Calculated properties

CuAlSeTe (space group I212121), V_Cu^{×} defect, 32-atom simulation cell by HSE06 → computed widest gap in the density of states around EF 1.920 eV, computed gap between the highest occupied and lowest unoccupied levels 0.000 eV
KTaN2 (space group I-42d), O_N defect, 1 out of 16 by r²SCAN+rVV10 → computed widest gap in the density of states around EF 2.978 eV, computed gap between the highest occupied and lowest unoccupied levels 0.000 eV [measured: undoped KTaN2 (Pbca): band gap 2.5 eV (powder, diffuse reflectance)]
Bi2Se2Te, 2D sheet by r2SCAN → computed widest gap in the density of states around EF 1.203 eV, computed gap between the highest occupied and lowest unoccupied levels 1.203 eV
CuGaSnSe4 (space group I-4) by r²SCAN+SOC → computed widest gap in the density of states around EF 0.739 eV, computed gap between the highest occupied and lowest unoccupied levels 0.739 eV [measured: CuGaSnSe4 (tetragonal): band gap 1.42 eV]
roquesite (copper indium disulfide), Ru_In defect, 1 out of 8 by r²SCAN0 (remark: doubtful: the run may have ended in a false, metastable or unconverged electronic or spin state) → computed widest gap in the density of states around EF 0.324 eV, computed gap between the highest occupied and lowest unoccupied levels 0.000 eV [measured: undoped CuInS2 (I-42d): band gap 1.56 eV]
Y3Ag4InS8 (space group C2/m) by r²SCAN0 → computed widest gap in the density of states around EF 2.973 eV, computed gap between the highest occupied and lowest unoccupied levels 2.973 eV
cubic trizirconium tetranitride, Cu_Zr defect, x_Cu = 16.7% by r2SCAN → computed widest gap in the density of states around EF 0.912 eV, computed gap between the highest occupied and lowest unoccupied levels 0.000 eV [measured: undoped Zr3N4 (cubic (c-Zr3N4), I-43d): band gap 1.6 eV]
Hf3PtS8, sheet by HSE06 → computed widest gap in the density of states around EF 2.047 eV, computed gap between the highest occupied and lowest unoccupied levels 2.047 eV
WMoS2Se2 (space group P-6m2), Cr_W defect (next to 6 S), 1 out of 6 by PBE0 (remark: doubtful) → computed widest gap in the density of states around EF 0.630 eV [measured: WMoS2Se2 (alloy, P63/mmc): optical gap 1.74 eV (nanostructure, UV-Vis absorbance)]
Ca4NiO6 (space group R-3c), Sc_Ca defect (8-fold site), x_Sc = 12.5% by r2SCAN (remark: doubtful) → computed widest gap in the density of states around EF 1.360 eV
scheelite-type scandium orthovanadate (space group I41/a) by r²SCAN+rVV10 → computed widest gap in the density of states around EF 2.768 eV, computed gap between the highest occupied and lowest unoccupied levels 2.768 eV [measured: ScVO4 (I41/amd): optical gap 3.49 eV (77 K, lowest band of the luminescence excitation spectrum)]
beta-PbO2 (space group P42/mnm), Rh substituting for Pb, 1 in 8 by HISS → computed widest gap in the density of states around EF 0.825 eV, computed gap between the highest occupied and lowest unoccupied levels 0.825 eV, largest local spin magnetic moment μ_spin 0.722 μB [measured: undoped PbO2 (β, P42/mnm): optical gap 1.7 eV]
BaSF (space group C2/m), La_Ba defect, 1 out of 8 by r²SCAN+D3(BJ)-ATM → computed widest gap in the density of states around EF 1.118 eV, computed gap between the highest occupied and lowest unoccupied levels 1.118 eV [measured: undoped BaSF (C2/m): band gap 2.7 eV (optical reflectance)]
Cs3KCl4 (space group Cmmm), neutral K vacancy, 32-atom cell by HSE06 → computed widest gap in the density of states around EF 6.095 eV, computed gap between the highest occupied and lowest unoccupied levels 0.000 eV, total magnetization of the cell 1 μB, largest local spin magnetic moment μ_spin 0.167 μB
Ge4S2SeTe (space group R3m), S_Se^{×} defect, 32-atom simulation cell by HSE06 → computed widest gap in the density of states around EF 0.653 eV, computed gap between the highest occupied and lowest unoccupied levels 0.653 eV
Ga3Al3N4P2 (space group P-4m2) by r²SCANh → computed widest gap in the density of states around EF 1.350 eV, computed gap between the highest occupied and lowest unoccupied levels 1.350 eV
potassium indium double tungstate (space group P-3m1) by DD-r²SCANH → computed widest gap in the density of states around EF 8.471 eV, computed gap between the highest occupied and lowest unoccupied levels 8.471 eV
Mg3V2O8 (space group Cmce) by HISS → computed widest gap in the density of states around EF 5.967 eV, computed gap between the highest occupied and lowest unoccupied levels 5.967 eV [measured: optical gap 3.85 eV (fundamental absorption boundary, optical absorption)]
InGeO3 (space group P-31m) by HSE06 → computed widest gap in the density of states around EF 2.731 eV, computed gap between the highest occupied and lowest unoccupied levels 2.731 eV
MgCdS2 (space group P3m1), In substituting for Cd (site 2 of 3), 1 in 9 by HSE06 → computed widest gap in the density of states around EF 2.380 eV, computed gap between the highest occupied and lowest unoccupied levels 0.000 eV
pyrite-type magnesium dioxide, Au_Mg defect, 1 out of 16 by HSE06 → computed widest gap in the density of states around EF 2.393 eV, computed gap between the highest occupied and lowest unoccupied levels 1.458 eV, total magnetization of the cell 1 μB, largest local spin magnetic moment μ_spin 0.559 μB [measured: MgO2 (Pa-3): optical gap 4.41 eV (nanostructure, UV-Vis absorption)]
Al5Sb3Se3 (space group Pmm2), Cd substituting for Al (next to 3 Sb and 1 Se), 1 in 20 by LDA → computed widest gap in the density of states around EF 0.482 eV, computed gap between the highest occupied and lowest unoccupied levels 0.000 eV
NaH4AsO5 (space group P21/m), Si substituting for As, 1 in 4 by PBEsol → computed widest gap in the density of states around EF 3.749 eV, computed gap between the highest occupied and lowest unoccupied levels 0.321 eV
Sc4InAlN6 (space group Pm), V_N^{×} defect (next to 2 Al, 1 In and 3 Sc), 24-atom simulation cell by HSE06 → computed widest gap in the density of states around EF 1.251 eV, computed gap between the highest occupied and lowest unoccupied levels 0.000 eV